Calculations on alpha-quartz silicon(IV) oxide (0001) (9.1 Å thick film) with LDA yield a valence band maximum below the vacuum level of 8.62 eV. Experiment gives SiO2 (amorphous) an ionisation energy of 9.4 eV.
Calculations on a (0001) film of NbSi2 (about 9 Å thick, with Ta for the outermost Nb) with PBEsol yield a ⟨dNN⟩ of 2.580 Å, a height difference Δz between the highest and lowest atoms of 6.700 Å and a nearest-neighbour separation between a substitutional atom and the host film of 2.536 Å.
Calculations on ordered Hf₀.₂₅Zr₀.₂₅Ti₀.₅Si₂ in Cm with LDA (remark: doubtful: it includes the strain energy of another functional's geometry) yield a HfTiSi₄–ZrTiSi₄ mixing energy (Amm2 endmembers as reference) of 0.198 meV/atom.
Calculations on beta-molybdenum diboride with PBE yield a DOS within ~0.4 eV of EF of 0.292 states/eV per atom.
Calculations on an isolated sheet of ordered Hf₀.₇₅Zr₀.₂₅Se₂ in P3̄m1 (number of layers: 2) with r²SCAN+rVV10 yield an average electron effective mass of 0.35 mₑ.
With SevenNet-l3i5 (machine-learned potential), we obtain for Fe1 Pd1 Si4 (112̄0) in R3̄m (5.6 Å thick film) a surface energy per unit area of 1.43 J m-2.
With r2SCAN, we obtain for Fe2 Mn1 Ni7 Pd2 in Pm (remark: doubtful: it includes the strain energy of another functional's geometry) an E_f of -0.15 eV per atom.
With LDA, we obtain for an isolated sheet of Ge2 S5 Sb2 in P3̄m1 (number of layers: 2) a cleavage energy of 0.19 J m-2.
Calculations on Cs3KF4 in Pm-3m with r2SCAN (remark: doubtful) yield a mh* (harmonic average over directions) of 1.802 mₑ.
With PBE, we obtain for the (11-20) surface of NiAg in P-6m2 (9.6 Å film) a workfunction of 4.29 eV.
Calculations on the (001) surface of NaMgAs in P4/nmm (7.2 Å film) with HSE03 yield a conduction band minimum below the vacuum level of 1.76 eV.
With SevenNet-l3i5 (machine-learned potential), we obtain for neutral antisite indium on the potassium sublattice in In1 K1 S2 in R3̄m (28-atom cell, chemical potentials of the pure elements) an E_form of 1.91 eV.
Calculations on a silver-on-gold substitution (6-fold site) in Au7 Cs4 Sn2 in R3̄m (1 of 14 replaced) with PBE yield a DOS within ~0.4 eV of EF of 0.243 states/eV per atom.
Calculations on a sheet of Ge2SSe in Pmc21 (3 layers) with LDA (remark: doubtful) yield a conduction band minimum below the vacuum level of 3.72 eV.
With PBEsol, we obtain for ordered GaP₀.₅As₀.₅ (100) in P4̄m2 (13.7 Å thick film) a surface energy per unit area of 0.77 J m-2.
With PBE, we obtain for Cr1 Cu1 F4 (100) in Cmmm (10.1 Å thick film) a surface energy per unit area of 0.70 J m-2.
Calculations on an isolated sheet of SnSe (stannous selenide) with PBEsol yield a valence band maximum below the vacuum level of 4.19 eV.
Calculations on ordered In₀.₄Ga₀.₆P in R3m with PBEsol yield a volume of 22.2 Å³ per atom.
With HSE06@PBE, we obtain for an isolated sheet of ordered In₀.₂₅Ga₀.₇₅Se in P2₁/m (number of layers: 3) (remark: doubtful) a conduction band minimum below the vacuum level of 3.90 eV.
Calculations on an antimony-on-sulfur substitution in Pd1 S1 Se1 in P2₁/c (1 of 8 replaced) with LDA yield a calculated energy of the lowest unoccupied state relative to the highest occupied state of 0.000 eV.
Calculations on Ag2 Ni1 Sn1 (100) in P4/nmm (4.2 Å thick film) with r2SCAN (remark: doubtful) yield a DOS within ~0.2 eV of EF of 0.675 states/eV per atom.
With HSEsol, we obtain for the (110) surface of chalcopyrite MgSiAs2 in I-42d (10.5 Å film) a calculated bandgap energy of 1.60 eV. As measured, bulk MgSiAs2 (I-42d) has a band gap of 1.83 eV.
With PET-OMat-S+D3(BJ) (machine-learned potential), we obtain for Ge1 S1 Se1 in P3m1 a volume of 21.3 Å³ per atom.
Calculations on TlGaSeTe in R3m with PBE+D3(BJ) yield a lattice parameter a of 4.091 Å, a lattice parameter c of 24.77 Å, a ρ of 6.671 g/cc, a ⟨dNN⟩ of 2.659 Å and a mean interlayer d-spacing of 8.256 Å.
With revPBE, we obtain for a neutral O vacancy (site 1 of 4) in YNbO4 in P21 (24-atom cell, from the pure elements) an E_form of 5.28 eV.
With r2SCAN, we obtain for In2GaAl3SbAs5 in Cm a mean nearest-neighbour (NN) distance of antimony for a coordination number of 4 of 2.648 Å and a mean nearest-neighbour (NN) distance of arsenic for a coordination number of 4 of 2.537 Å.
Calculations on Ge1 La1 Ni2 Si1 (110) in I4mm (8.2 Å thick film) with PBEsol yield a ⟨dNN⟩ of 2.407 Å, a slab thickness between the outermost nuclei of 6.448 Å and a minimum atomic pair distance r_min of 2.224 Å.
With PBEsol, we obtain for ordered In₀.₇₅Ga₀.₂₅Sb in Amm2 a volume of 33.1 Å³ per atom.
Calculations on an isolated sheet of ordered Cd₀.₅Hg₀.₅Br₂ with PBE yield a calculated bandgap energy of 2.17 eV.
Calculations on rutile vanadium(IV) oxide (001) in P4₂/mnm (5.6 Å thick film) with PBEsol yield a workfunction of 4.81 eV. In experiments on VO2 (P21/c), the work function is 4.81 eV.
Calculations on HfSe2 in C2/m with HSE06@PBE yield a calculated bandgap energy of 0.99 eV. Experiment gives HfSe2 (P-3m1) a band gap of 1.13 eV.
With optB86b-vdW, we obtain for a (100)-oriented film of MnAlGe (manganese aluminum germanide) (roughly 8 Å in thickness, outermost Mn sites occupied by Fe) a DOS within ~0.2 eV of EF of 0.629 states/eV per atom, a DOS spin polarization near EF of -12.79 % and a largest atomic spin magnetic moment of 2.182 μ_B.